Simulation summary

[optB88-vdW] PdSe2 in P63/mmc (remark: doubtful: it includes the strain energy of another functional's geometry): formation enthalpy = -0.01 eV atom⁻¹
[r2SCAN+D3(BJ)] Mg4PbP2As2 in P4/mmm (remark: doubtful: it includes the strain energy of another functional's geometry): formation enthalpy = -0.33 eV atom⁻¹
[HSE06 hybrid DFT] silver metavanadate in Fd-3m, in the AgSbO3 lattice: computed band gap = 1.85 eV
[SevenNet-l3i5 (machine-learned potential)] beta-Sn in I41/amd: V/N = 28.4 A^3/atom; vs lab value: volume = 27.05 Å³/atom (diffraction)
[PET-OMat-S (machine-learned potential)] klockmannite CuSe in P63/mmc, +0.8% uniaxial strain along [0001]: V/N = 20.5 A^3/atom; vs lab value: unstrained CuSe (P63/mmc): volume = 19.31 Å³/atom (diffraction)
[SCAN] Sr2PbMoO6 in Fm-3m: hole eff. mass (directional harmonic avg.) = 0.286 m0
[SevenNet-l3i5 (machine-learned potential)] CoNi2B3 in Amm2: bulk modulus B = 275 GPa
[PET-OMat-S+D3(BJ) (machine-learned potential)] bismuth oxyselenide in I4/mmm (remark: without LO-TO splitting): highest Γ-point phonon frequency = 436 cm-1
[WC] ZrPtS2Se2, ultrathin sheet: effective mass of electrons = 0.39 m0
[PET-OMAD-S (machine-learned potential)] ordered Ge0.5Si2.5N4 in F-43m: V/N = 8.5 A^3/atom
[GW (G0W0 from PBE)] YSeH in P-6m2, uniaxial strain ∥ [11-20]: +2.4%, transverse dimensions constant: computed band gap = 2.27 eV
[B3PW91] Si3Ge2Sn in Imm2: computed minimum direct energy gap = 1.169 eV
[Stillinger-Weber (force field)] ordered CdS0.5Se0.5 in P-4m2, -1% axial strain in the [100] direction (remark: without LO-TO splitting): highest Γ-point phonon frequency = 369 cm-1
[PBE+D3(BJ)] K2NiF4-type Rb2MgF4 in I4/mmm: formation enthalpy = -3.17 eV atom⁻¹
[r2SCAN meta-GGA] NbTi3O8 in P63mc: ΔE relative to C2/m = 90.44 meV/atom
[Stillinger-Weber (force field)] Zn5S2SeTe2 in I-4m2: lowest optical-branch frequency at the BZ center (negative for an imaginary mode) = 59.04 cm-1